When NiSiO3 [R-3] (-2.25% axial strain along [0001] at fixed cross-section) is calculated with GGA-PBEsol (remark: without LO-TO splitting), the highest zone-center phonon frequency is 775 cm-1.
When Ag2SiS3 [Cc] (-3% uniaxial strain along [010], other dimensions held) is calculated with GGA-PBEsol (remark: without LO-TO splitting), the highest zone-center phonon frequency is 577 cm-1.
When ZnCd3O4 [Pmmm] is calculated with MACE-MPA-0 (machine-learned potential) (remark: without LO-TO splitting), the highest zone-center phonon frequency is 445 cm-1.
When Ti2V3C4 [C2/m] (at a pressure of 4 GPa) is calculated with GGA-PBEsol (remark: without LO-TO splitting), the highest zone-center phonon frequency is 762 cm-1.
When GaAl3N4 [R3m] (at a pressure of 12 GPa) is calculated with GGA-PBEsol (remark: without LO-TO splitting), the highest zone-center phonon frequency is 867 cm-1.
We ran HSE03 on Co2NiAl [P4/mmm] ([110] axis strained uniaxially by -2%) (remark: without LO-TO splitting) and found that its highest zone-center phonon frequency is 348 cm-1.
When Pd4CuGaAs [P4/mmm] is calculated with GGA-PBEsol (remark: without LO-TO splitting), the highest zone-center phonon frequency is 232 cm-1.
When Sc2ZrGaN [P4/mmm] is calculated with GGA-PBEsol (remark: without LO-TO splitting), the highest zone-center phonon frequency is 581 cm-1.
We ran GFN1-xTB (tight binding) on graphite (C) [P63/mmc] (+2.4% shear strain between [11-20] and [0001]) (remark: doubtful: the differences between the cells may be largely numerical noise or rounding; without LO-TO splitting) and found that its highest zone-center phonon frequency is 1511 cm-1. When unstrained C (hexagonal graphite, P63/mmc) is measured, the highest zone-centre phonon is 1588 cm⁻¹ (298 K, E1u mode, infrared-active, infrared reflectance).
When MgNi2Cu3 [P6/mmm] is calculated with HSE12s (remark: without LO-TO splitting), the highest zone-center phonon frequency is 334 cm-1.
When NbNiCu [I4mm] is calculated with MACE-MPA-0 (machine-learned potential) (remark: without LO-TO splitting), the highest zone-center phonon frequency is 227 cm-1.
We ran SG4 on L12 Mg3In (remark: without LO-TO splitting) and found that its highest zone-center phonon frequency is 244 cm-1.
When MgBeSe2 [Cm] is calculated with r²SCAN (remark: without LO-TO splitting), the highest zone-center phonon frequency is 501 cm-1.
We ran r²SCAN on InGaPSb [P3m1] (+2.25% shear strain between [0001] and [1-100]) (remark: without LO-TO splitting) and found that its highest zone-center phonon frequency is 330 cm-1.
We ran vdW-DF-C09 on 1T-NbTe2 [P-3m1] (remark: without LO-TO splitting) and found that its highest zone-center phonon frequency is 258 cm-1. In the lab, NbTe2 (monoclinic distorted 1T, C2/m) shows a highest zone-centre phonon of 254.1 cm⁻¹ (Raman spectroscopy).
When Ti2CrH2 [I4/mmm] is calculated with GGA-PBEsol (remark: without LO-TO splitting), the highest zone-center phonon frequency is 1309 cm-1.
We ran PET-OMAD-S (machine-learned potential) on RuAl5 [Pmmm] (remark: without LO-TO splitting) and found that its highest zone-center phonon frequency is 428 cm-1.
When Sc2TiAl [Fm-3m] is calculated with GGA-PBEsol (remark: without LO-TO splitting), the highest zone-center phonon frequency is 281 cm-1.
When Ru2Ir [P-6m2] is calculated with r²SCAN (remark: without LO-TO splitting), the highest zone-center phonon frequency is 261 cm-1.
We ran GGA-PBEsol on AgCu3Al2 [Cmmm] (remark: without LO-TO splitting) and found that its highest zone-center phonon frequency is 332 cm-1.
We ran PET-OMat-S (machine-learned potential) on L12 Pt3Ag [Pm-3m] ([110] axis strained uniaxially by -1%) (remark: without LO-TO splitting) and found that its highest zone-center phonon frequency is 191 cm-1.
When Al3PAsSb [C2221] (at a pressure of 1.5 GPa) is calculated with r²SCAN (remark: without LO-TO splitting), the highest zone-center phonon frequency is 431 cm-1.
We ran PET-OMat-S+D3(BJ) (machine-learned potential) on half-Heusler ZrIrSb (remark: without LO-TO splitting) and found that its highest zone-center phonon frequency is 207 cm-1.
When WMo3 [Cmmm] is calculated with r²SCAN (remark: without LO-TO splitting), the highest zone-center phonon frequency is 261 cm-1.